First-principles data

According to DFT-r2SCAN, the (10-10) surface of D019 Fe3Ge in P63/mmc has a surface energy σ of 1.5 J/m².

At the DFT-r2SCAN level, Ta2Ni3Ga (10-10) in P63/mmc shows a surface energy σ of 2.5 J/m².

According to strained cells' stresses (r²SCAN+rVV10), Li2PdO2 in Immm has a longitudinal modulus used as AMSET input of 170 GPa.

At the r²SCAN+rVV10 level, tetragonal HfO2 shows a G of 74 GPa and a modulus of elasticity of 199 GPa. Measurements on HfO2 (P21/c) find a shear modulus of 109.2 GPa (powder, sonic resonance at room temperature). Measurements on HfO2 (monoclinic, P21/c) find a Young's modulus of 240 GPa (298 K).

According to Eliashberg theory (on r²SCAN's linear response, with PBEsol's spin-orbit correction), La2PbSi2 in Cmmm has a twice the first moment of the Eliashberg function α²F(ω) of 146 meV² and an ω_log (r2SCAN, with any SOC correction) of 10.5 meV.

At the DFT-r2SCAN level, Fe2Co2Al in R-3m shows a V/N of 12 Å³/atom.

According to DFT-r2SCAN, HfGeO4 in I41/amd has a G of 96 GPa and a modulus of elasticity of 251 GPa.

At the r²SCAN+rVV10 level, SnSe3 (10-1) in P21/m shows a surface energy σ of 0.2 J/m².

According to r²SCAN+rVV10, Ba2TiO4 in P21/c has a V/N of 17 Å³/atom. Measurements on Ba2TiO4 (P21/c) find a volume of 17.65 Å³/atom (diffraction).

According to DFT-r2SCAN, Mg2ZrO4 in C2/m has a κL along the highest-κ direction at 300 K (r2SCAN, BTE) of 16.76 W m⁻¹ K⁻¹.

According to DFT-r2SCAN, Ti2Si3 in Fmmm has a G of 103 GPa and a modulus of elasticity of 247 GPa.

According to DFT-r2SCAN, CaAg2SiSe4 in I222 (gap: own, wavelength: 589, thickness: 500) has a theoretical optical absorption edge minus bandgap of 1.52 eV, a theoretical Kane energy at the minimum direct band gap of 0.05 eV, a refractive index at 589 nm of 2.78 and a Δn(589 nm) of 0.283.

At the DFT-r2SCAN level, HfCoGe in P-62m shows a magnetic moment per atom of 0.0 μB/atom.

According to DFT-r2SCAN, AlGeP in R3m has a V/N of 21 Å³/atom.

According to DFT-r2SCAN, NaCa2OsO6 in P21 has a V/N of 13 Å³/atom.

At the DFT-r2SCAN level, ZrCu4Si2 in P42/mnm shows a magnetic moment per atom of 0.0 μB/atom.

According to Boltzmann equation in the hybrid HSE06, with In's mass set to 24.3, Mg2InSbN4 in Pmn21 (temperature: 300, mass of: In, mass: 24.3) has an off-diagonal share of the phonon thermal conductivity at 300 K in an HSE06 BTE calculation with the mass of one atomic species changed of 0.33 %, a HSE06-BTE ratio of four-phonon to total scattering for heat-conducting modes at T = 300 K, with the mass of one atomic species altered of 2.3 %, a phonon mean free path at 50% cumulative lattice thermal conductivity at 300 K (BTE, HSE06, one element's mass changed) of 327.2 nm, a κ_lat(300 K) along the a axis from the BTE with HSE06 force constants and mass substitution on one element of 59.89 W m⁻¹ K⁻¹, a HSE06 phonon thermal conductivity in the b direction at 300 K from Boltzmann transport theory with one element's mass artificially altered of 45.01 W m⁻¹ K⁻¹ and a HSE06 phonon thermal conductivity in the c direction at 300 K from the Boltzmann transport equation with the mass of one atomic species changed of 57.33 W m⁻¹ K⁻¹.

According to r²SCAN+rVV10, Cs2Th2S5 in Cmce has a static εr of 17.

According to r²SCAN+U, ScV2O6 in P21 has a mass density of 4.21 g/cm³ and an energy relative to competing phases of 85 meV atom⁻¹.

At the Boltzmann equation in r²SCAN+rVV10 level, chalcopyrite CuGaTe2 (temperature: 300) shows a r²SCAN+rVV10 κl,avg at T = 300 K of 13.2 W m⁻¹ K⁻¹, a lattice thermal conductivity along the least conductive direction at 300 K (BTE, r2SCAN) of 13.17 W m⁻¹ K⁻¹, a r2SCAN Boltzmann-transport lattice thermal conductivity anisotropy (highest/lowest direction) at 300 K of 1.00, an average relative linewidth ⟨Γ/ω⟩ at 300 K from the r2SCAN phonon Boltzmann equation of 0.99 % and a fractional contribution of intermode tunnelling to κph at T = 300 K from the phonon Boltzmann equation in r2SCAN of 1.19 %. Experiment gives it a thermal conductivity of 0.064 W/(cm K) (chalcopyrite).

At the perturbation theory (r²SCAN) level, Ga2SiTe in I-42d shows an electronic dielectric constant supplied to AMSET of 12.3.

At the DFT-r2SCAN level, ZnBe2Te3 in Cc shows a heat of formation of -0.5 eV/atom.

At the r²SCAN+U level, BiNiIO6 in P312 shows a highest magnetic moment on any atom of 1.69 Bohr magnetons, a μ0M of 0.00 T and an energetic preference for ferromagnetism over the lowest-lying alternative ordering of -2 meV per magnetic atom.

At the r²SCAN+rVV10 level, Cs3LaSb2O6 in P-3m1 shows a κL along the highest-κ direction at 300 K (r2SCAN, BTE) of 2.41 W m⁻¹ K⁻¹.